RuF5 adsorbed on Ru/Si-terminated CsCl-type RuSi(110) precovered with 16.5 Ru per nm², 0.97 nm² surface supercell | optB88-vdW//rev-vdW-DF2 (remark: the same calculation in rev-vdW-DF2 missed its lab check on clean surfaces; the program warned about an electronic state; it may split as it lands) | adsorbate binding energy (negative = attractive): -5.42 eV
substrate-free (01-11) slab of 6 cation planes cut from hexagonal La2O3 (space group P-3m1), indexed on a 3.9 × 3.9 × 6.1 Å cell, 2×1 supercell, 3 O per face each replaced by 2 F, per 55 Å² cell | r²SCAN+rVV10 (remark: not checked against measurements) | cation-plane spacing d(1–2), numbered from the outermost plane, mean of top and bottom: 3.050 Å | cation-plane spacing d(2–3), numbered from the outermost plane, mean of top and bottom: 3.022 Å | cation-plane spacing d(3–4), numbered from the outermost plane, mean of top and bottom: 2.959 Å
formation of Ta(CH3OH)(CH3O)(NH)* from Ta(CH3O)2(NH2)* on the N-terminated (10-11) facet of ε-phase TaN | optB88-vdW//rev-vdW-DF2 (remark: the same calculation in rev-vdW-DF2 missed its lab check) | ETS − EIS, with the adsorbed reactant as initial state: 1.41 eV
bare Al(100) following iodine adsorption, 3.1 × 10¹⁴ cm⁻² I added, reaction I(g) → I(surface), surface unit cell of 1.27 nm² | RPBE//r²SCAN+rVV10 (remark: r2SCAN+rVV10 missed its lab check; a rebuilt layer, which a real surface needn't reach) | ΔEr averaged over coverage from 0 to this value: -2.13 eV
a Si vacancy near the interface of SiO2 on 4H-SiC(1-100), 1.1 Å into the 4H-SiC from interface 2, at a site bonded to 3 C + 1 O, Fermi level at the VBM of 4H-SiC, against Si | hybrid DFT (HSE06) (remark: one site in one model; includes a wider rearrangement of the stack; its rebonding leaves an atom further out short of a bond; not converged with the cell's size; not checked against measurements) | defect formation energy in charge state -3: 15.40 eV | defect formation energy in charge state -4: 19.28 eV
non-crystalline HfOF2, top Hf atom (originally bonded to 6 F) carrying 4 NMe2 (the surface has 4 F fewer), surface unit cell of 1.39 nm² | r²SCAN+rVV10 (remark: one site of one small amorphous model) | atoms-in-molecules (AIM) Bader charge of Hf: 2.57 e | total Bader charge of the ligands: -2.18 e | displacement of the Hf atom toward the vacuum: 0.28 Å | length of the shortest bond between Hf and a surface atom: 1.99 Å | number of remaining Hf–surface bonds: 2
pristine Rh(111) slab, band of the in-plane vibration of H bonded to three Rh (the lower in wavenumber of 2 such; one mode per cell) at the reacting site before the step Br* + H* → HBr (earlier: HBr dissociates at a bond to H), 1.0 nm² supercell | r²SCAN+rVV10 (remark: such values missed their lab check in r2SCAN+rVV10) | band position (harmonic approximation): 752 1/cm | harmonic wavenumber with deuterium substituted for hydrogen: 532 1/cm
Ti(N(CH3)2)4(ads) → Ti(N(CH3)2)3(ads) + N(CH3)2(ads) on C54-TiSi2(111) (Si termination) precovered with 13.2 H atoms per nm², 1.82 nm² surface supercell | harmonic transition-state theory on r²SCAN+rVV10//rev-vdW-DF2 (remark: the same calculation in rev-vdW-DF2 missed its lab check on clean surfaces' barriers; the surface itself rearranges; the layer rearranges into a lower form than its reference; the layer has a lower arrangement that the search missed; counts from the reactant's rearranged layer; the top may be too high, as its layer is in a higher form than the reactant's; the search may have missed a lower arrangement of the layer; may include a further rebuilding of the surface; may be too fast, as any rise to the separated fragments isn't counted) | lg(k_fwd/s⁻¹) at 200 °C: -4.2 | lg(k_fwd/s⁻¹) at 300 °C: -1.7 | lg(k_fwd/s⁻¹) at 400 °C: 0.0
Co(20-21) surface (P6_3/mmc, #194), vicinal, unreconstructed, terrace plane: (10-10), terrace termination: short d12, edge termination: 2nd lowest PBEsol energy, min. CN: 6 (Co) | LDA on rescaled PBEsol geometries (remark: not checked against measurements) | work function: 4.8 eV; vs experiment: Co (hcp, P63/mmc): work function 4.92 eV (He I UPS)
ordered Hf0.5Zr0.5O2 (Pc, #7), H-W pair (H(i)–W(Hf)), polar orthorhombic phase, Hf and Zr in alternate (001) planes, charge -2, spin 1/2, about C1 symmetry, nucleus: W with 1 H at 1.71 Å, 6 O at 2.06 to 2.29 Å and 1 Zr at 2.91 Å, part of the defect and with the most spin | hybrid DFT (HSE06) (remark: transition-metal guests' couplings missed their lab check; the orbital term is left out, and may be large; the isotropic part lacks core polarization; in a test radical the isotropic part was over 25% off the all-electron value) | axial part b of the tungsten-183 hyperfine interaction (A∥ = a_iso + 2b): 23.0 MHz
wurtzite GaN (P63mc), interstitial Ir, charge +2, spin 1/2, about Cs symmetry, nucleus: Ir with 3 N at 1.74 to 2.18 Å and 4 Ga at 2.33 to 2.73 Å, part of the defect and with the most spin | PBEsol on HSE06 geometries (remark: this charge is never the stable one) | ∫(ρ↑ − ρ↓) dV over the atom's Voronoi cell: 0.456 electrons
bare TiN(100), reaction MgCp2 → Mg(C5H5)* + C5H5* (dissociative adsorption), 1.16 nm² cell | r²SCAN+rVV10 (remark: a structure isn't fully relaxed; the saddle covers only a later part of the step; the saddle may be that of another motion) | TS bond length r(Mg–C), shortest of 5 bonds broken in the reaction: 3.50 Å | length of the longest of 5 scissile Mg–C bonds in the TS geometry: 5.72 Å | lower bound on the imaginary frequency of the transition state: 63 1/cm